{"compound": "hexagonal FrKPo2", "space_group": "P-6m2, no. 187", "method": "r2SCAN+rVV10", "effective mass of electrons in the (001) plane [m0]": 0.86, "m_e* along c [m0]": 0.096}
{"compound": "monoclinic Sc2Ti3Si4", "space_group": "P21/c, no. 14", "method": "r2SCAN", "imaginary part of the interband dielectric function at 0.5 eV": 75, "imaginary part of the interband dielectric function at 0.75 eV": 41, "imaginary part of the interband dielectric function at 1 eV": 25, "imaginary part of the interband dielectric function at 1.25 eV": 20, "imaginary part of the interband dielectric function at 1.5 eV": 19, "imaginary part of the interband dielectric function at 2 eV": 16}
{"compound": "orthorhombic BaCe2ZnN4", "space_group": "Cmcm, no. 63", "method": "r2SCAN shifted to the HSE06 gap", "long-wavelength refractive index": 2.80, "optical dielectric constant": 7.87, "589 nm refractive index": 3.18, "double refraction at long wavelengths": 0.050, "optical anisotropy Δn (589 nm)": 0.072, "E_onset (direct absorption, α = 1/μm) [eV]": 2.41}
{"compound": "tetragonal AgCu2TaSe4", "space_group": "P-42m, no. 111", "method": "r2SCAN+rVV10", "shortest Cu–Se distance [Å]": 2.42, "shortest Ta–Se distance [Å]": 2.46, "shortest Ag–Se distance [Å]": 2.63}
{"compound": "monoclinic In2S3", "space_group": "C2/m, no. 12", "method": "r2SCAN", "Bader partial charge averaged over In sites [e]": 1.43, "Bader partial charge averaged over S sites [e]": -0.95}
{"compound": "orthorhombic HfRhIrCu", "space_group": "Pmmm, no. 47", "method": "r2SCAN", "calculated E_gap [eV]": 0.00}
{"compound": "ScIr7", "space_group": "Fm-3m", "method": "r2SCAN", "orbital-resolved DOS at E_F for Sc 3d (eV⁻¹ per Sc atom)": 0.28, "orbital-resolved DOS at E_F for Ir 5d (eV⁻¹ per Ir atom)": 0.60}
{"compound": "triclinic MnSi4P4", "space_group": "P1, no. 1", "method": "r2SCAN", "electric field gradient (EFG) V_zz at manganese nuclei [×10²¹ V/m²]": -2.48, "asymmetry parameter η of the Mn EFG tensor": 0.82, "size of the Mn NMR quadrupolar coupling C_Q [MHz]": 19.8, "maximum manganese nuclear quadrupole resonance (NQR) frequency [MHz]": 5.39}
{"compound": "orthorhombic TlEuI3", "space_group": "Cmcm, no. 63", "method": "r2SCAN+rVV10", "absolute local spin moment on Eu including SOC [μ_B]": 6.90, "total spin magnetic moment with spin-orbit coupling [μB per formula unit]": 6.98}
{"compound": "tetragonal Ca8Bi5Sb", "space_group": "I-4, no. 82", "method": "r2SCAN+rVV10", "DOS at E_F [per eV per atom]": 0.68}
{"compound": "monoclinic AuNb8Se20", "space_group": "C2/m, no. 12", "method": "r2SCAN+rVV10", "5d orbital population per Au atom (occupied states)": 9.2, "centre of gravity of the occupied Au 5d states with respect to the Fermi energy [eV]": -5.37, "4d orbital population per Nb atom (occupied states)": 4.1, "centre of gravity of the occupied Nb 4d states with respect to the Fermi energy [eV]": -3.04, "4p orbital population per Se atom (occupied states)": 4.3, "centre of gravity of the occupied Se 4p states with respect to the Fermi energy [eV]": -3.37}
{"compound": "MgFeGe4", "space_group": "I4/mcm", "method": "r2SCAN", "net magnetic moment μ [μ_B/atom]": 0.00}
{"compound": "orthorhombic Tm3Os", "space_group": "Pnma, no. 62", "method": "r2SCAN", "5d orbital population per Tm atom (occupied states)": 2.0, "centre of gravity of the occupied Tm 5d states with respect to the Fermi energy [eV]": -1.92, "5d orbital population per Os atom (occupied states)": 7.3, "centre of gravity of the occupied Os 5d states with respect to the Fermi energy [eV]": -2.24}
{"compound": "triclinic BaSbF7", "space_group": "P-1, no. 2", "method": "r2SCAN", "elastic tensor component C44 [GPa]": 16.0, "elastic tensor component C55 [GPa]": 15.0, "elastic tensor component C66 [GPa]": 13.4, "elastic tensor component C14 [GPa]": 1.0, "elastic tensor component C15 [GPa]": 1.7, "elastic tensor component C16 [GPa]": -2.6}
{"compound": "orthorhombic Gd2NCl3", "space_group": "Pbcn, no. 60", "method": "r2SCAN", "hole eff. mass (c direction) [m0]": 3.0, "hole effective mass along b [m0]": 3.7, "m_h* (∥ a) [m0]": 4.3}
{"compound": "tetragonal Ag2CuSiSe4", "space_group": "I-4, no. 82", "method": "r2SCAN", "volume [Å³ per atom]": 23.4}
{"compound": "tetragonal Cs2RbMnF6", "space_group": "I4/m, no. 87", "method": "r2SCAN+U", "electric field gradient (EFG) V_zz at cesium nuclei [×10²¹ V/m²]": 2.58, "asymmetry parameter η of the Cs EFG tensor": 0.00, "size of the Cs NMR quadrupolar coupling C_Q [MHz]": 0.214, "maximum cesium nuclear quadrupole resonance (NQR) frequency [MHz]": 0.046, "electric field gradient (EFG) V_zz at rubidium nuclei [×10²¹ V/m²]": -2.38, "asymmetry parameter η of the Rb EFG tensor": 0.00}
{"compound": "orthorhombic LiCeSn2", "space_group": "Cmcm, no. 63", "method": "r2SCAN", "ω_p [eV]": 2.51, "root-mean-square Fermi velocity [×10⁵ m/s]": 4.00, "product of resistivity and mean free path [×10⁻¹⁶ Ω m²]": 35.4, "plasma frequency along the direction where it is lowest [eV]": 1.09, "largest principal plasma frequency [eV]": 2.98, "resistivity–mean free path product along the best axis [×10⁻¹⁶ Ω m²]": 25.4}
{"compound": "triclinic K9Y3Si12O32F2", "space_group": "P-1, no. 2", "method": "r2SCAN", "effective electron mass at 9° to the b* axis [m0]": 0.52, "effective mass of electrons at an angle of 5° to [10−1] [m0]": 0.53, "effective mass of electrons at an angle of 27° to [101] [m0]": 0.54}
{"compound": "rhombohedral Hf3ZrCo4", "space_group": "R-3m, no. 166", "method": "r2SCAN", "absolute local spin moment on Hf including SOC [μ_B]": 0.18, "absolute local spin moment on Zr including SOC [μ_B]": 0.19, "absolute local spin moment on Co including SOC [μ_B]": 1.45, "total spin magnetic moment with spin-orbit coupling [μB per formula unit]": 3.92}
{"compound": "UO2", "space_group": "Fm-3m", "measured": "band gap = 2.0 eV (fluorite)", "method": "HSE06", "calculated E_gap [eV]": 2.47}
{"compound": "Y2Pt3ZnSi4", "space_group": "P-4m2", "method": "r2SCAN", "absorption cross section per unit volume of a small sphere in water from 400 to 700 nm [μm²/μm³]": 17, "absorption cross section per unit volume of a small sphere in water from 700 to 1350 nm [μm²/μm³]": 8.5}
{"compound": "monoclinic KV5S8", "space_group": "Cm, no. 8", "method": "r2SCAN", "Bader partial charge averaged over K sites [e]": 0.84, "Bader partial charge averaged over V sites [e]": 1.51, "Bader partial charge averaged over S sites [e]": -1.05}
{"compound": "rhombohedral Cu4GeP10", "space_group": "R3m, no. 160", "method": "HSE06", "calculated E_g^dir [eV]": 1.44, "bandgap calculated with spin–orbit coupling (SOC) [eV]": 0.71}